Computed values

| crystal | symmetry | theory | remark | result | observed |
|---|---|---|---|---|---|
| RbEuS4 | P4/nbm | r2SCAN+rVV10 | - | largest atomic moment 6.46 μB; magnetisation 0.00 T; size of the spin polarisation at Fermi level 0.0 %; lead of parallel spins over the best other order -13 meV per magnetic atom | - |
| tetragonal Sc3Tc | #123 | r²SCAN | - | largest atomic moment 0.57 μB; magnetisation 0.00 T; size of the spin polarisation at Fermi level 0.0 %; lead of parallel spins over the best other order -12 meV per magnetic atom | - |
| hexagonal MnH3AsO6 | #173 | r²SCAN | the magnetic order is undecided | largest atomic moment 2.41 μB; magnetisation 0.00 T; lead of parallel spins over the best other order 0.0 meV per magnetic atom | - |
| hexagonal TiCoGe | #189 | r²SCAN | - | largest atomic moment 1.17 μB; magnetisation 0.00 T; size of the spin polarisation at Fermi level 0.0 %; lead of parallel spins over the best other order -81 meV per magnetic atom | - |
| cubic Fe3Ru4Ge | #229 | PBE | - | largest atomic moment 2.72 μB; magnetisation 0.00 T; size of the spin polarisation at Fermi level 0.0 %; lead of parallel spins over the best other order -84 meV per magnetic atom | - |
| tetragonal CrIrPtBe | #99 | PBEsol | - | largest atomic moment 1.64 μB; magnetisation 0.00 T; size of the spin polarisation at Fermi level 0.0 %; lead of parallel spins over the best other order -80 meV per magnetic atom | - |
| tetragonal Li3UO4 | #139 | r2SCAN+U | - | largest atomic moment 0.84 μB; magnetisation 0.00 T; lead of parallel spins over the best other order -4 meV per magnetic atom | - |
| tetragonal LiCo2P2 | #139 | r²SCAN | the magnetic order is undecided | largest atomic moment 0.17 μB; magnetisation 0.05 T; size of the spin polarisation at Fermi level 23 %; lead of parallel spins over the best other order 3 meV per magnetic atom | - |
| orthorhombic Cs2PdCl4F | #65 | r²SCAN | - | largest atomic moment 0.21 μB; magnetisation 0.00 T | - |
| orthorhombic Mn4BeB4 | #71 | r²SCAN | - | largest atomic moment 2.50 μB; magnetisation 1.39 T; size of the spin polarisation at Fermi level 26 %; lead of parallel spins over the best other order 13 meV per magnetic atom | - |
| hexagonal LuTe | #187 | r2SCAN+rVV10 | the magnetic order is undecided | largest atomic moment 0.28 μB; magnetisation 0.17 T; size of the spin polarisation at Fermi level 31 %; lead of parallel spins over the best other order 0.0 meV per magnetic atom | - |
| cubic Fe3Sn | #221 | r²SCAN | - | largest atomic moment 2.81 μB; magnetisation 1.65 T; size of the spin polarisation at Fermi level 14 % | Fe3Sn (P63/mmc): ordered moment 2.27 μB (single crystal, for Fe, 2 K, SQUID saturation magnetisation per Fe), saturation magnetisation 1.48 T (300 K) |
| cubic ZnCr2O4 | #227 | r2SCAN+U | - | largest atomic moment 2.43 μB; magnetisation 0.00 T; lead of parallel spins over the best other order -25 meV per magnetic atom | - |
| rhombohedral Ni2CrSbO6 | #146 | r2SCAN+U | - | largest atomic moment 2.39 μB; magnetisation 0.11 T; lead of parallel spins over the best other order -42 meV per magnetic atom | - |
| Ni2CoWO6 | R3 | r²SCAN | the magnetic order is undecided | largest atomic moment 2.48 μB; magnetisation 0.34 T; lead of parallel spins over the best other order -14 meV per magnetic atom | - |
| O3-NaVO2 | - | r2SCAN+U | the magnetic order is undecided | largest atomic moment 1.52 μB; magnetisation 0.00 T | NaVO2 (C2/m): ordered moment 0.98 μB (powder, for V) |
| rhombohedral Ca3Co2O6 | #167 | r²SCAN | - | largest atomic moment 2.85 μB | ordered moment 5.25 μB (trigonal, single crystal, for Co, magnetometry) |
| hexagonal Zr5Sb3 | #193 | r²SCAN | - | largest atomic moment 0.22 μB; magnetisation 0.09 T; size of the spin polarisation at Fermi level 23 % | - |
| Ag3O | P-3m1 | r²SCAN | the magnetic order is undecided | largest atomic moment 0.26 μB; magnetisation 0.06 T; size of the spin polarisation at Fermi level 65 %; lead of parallel spins over the best other order 0.0 meV per magnetic atom | - |
| trigonal La2NiAgSn2 | #156 | r²SCAN | - | largest atomic moment 0.44 μB; magnetisation 0.00 T; size of the spin polarisation at Fermi level 0.0 %; lead of parallel spins over the best other order -10 meV per magnetic atom | - |
| tetragonal Tc4CoGe3 | #123 | r²SCAN | the magnetic order is undecided | largest atomic moment 1.07 μB; magnetisation 0.00 T; size of the spin polarisation at Fermi level 0.0 %; lead of parallel spins over the best other order -0.5 meV per magnetic atom | - |
| monoclinic Pb2FeVO6 | #6 | r2SCAN+U | - | largest atomic moment 3.78 μB; magnetisation 0.00 T; lead of parallel spins over the best other order -82.8 meV per magnetic atom | - |
| OsReO6 | Fm-3m | r²SCAN | - | largest atomic moment 0.34 μB; magnetisation 0.00 T; size of the spin polarisation at Fermi level 0.0 %; lead of parallel spins over the best other order -22 meV per magnetic atom | - |
| Ba2SrSi | I-4 | r²SCAN | - | largest atomic moment 0.16 μB; magnetisation 0.11 T; size of the spin polarisation at Fermi level 88 %; lead of parallel spins over the best other order 38.5 meV per magnetic atom | - |
| tetragonal BaMnGe | #129 | r2SCAN+rVV10 | - | largest atomic moment 4.06 μB; magnetisation 0.00 T; size of the spin polarisation at Fermi level 0.0 %; lead of parallel spins over the best other order -223.1 meV per magnetic atom | ordered moment 3.7 μB (powder, for Mn, neutron diffraction) |
| tetragonal LiVO2 | #141 | r2SCAN+U | - | largest atomic moment 1.51 μB; magnetisation 0.00 T | - |
| tetragonal AgWO2I2 | #119 | r2SCAN+rVV10 | the magnetic order is undecided | largest atomic moment 0.38 μB; magnetisation 0.00 T; size of the spin polarisation at Fermi level 0.0 %; lead of parallel spins over the best other order -2 meV per magnetic atom | - |
| rhombohedral Li2RuF | #166 | r²SCAN | - | largest atomic moment 0.76 μB; size of the spin polarisation at Fermi level 16 % | - |
| monoclinic EuS2 | #14 | r²SCAN | - | largest atomic moment 6.44 μB; magnetisation 1.10 T; size of the spin polarisation at Fermi level 85 %; lead of parallel spins over the best other order 12 meV per magnetic atom | - |
| tetragonal FeGaAs2 | #122 | r²SCAN | - | largest atomic moment 3.31 μB; magnetisation 0.00 T; lead of parallel spins over the best other order -380 meV per magnetic atom | - |
| L21 Ni2MnSn | - | r²SCAN | - | largest atomic moment 3.84 μB; magnetisation 0.95 T; size of the spin polarisation at Fermi level 22 %; lead of parallel spins over the best other order 83 meV per magnetic atom | saturation magnetisation 0.754 T (full Heusler, approximate value) |
| Fe2OF3 | Amm2 | r2SCAN+U | - | largest atomic moment 3.93 μB; magnetisation 0.17 T; lead of parallel spins over the best other order -109 meV per magnetic atom | - |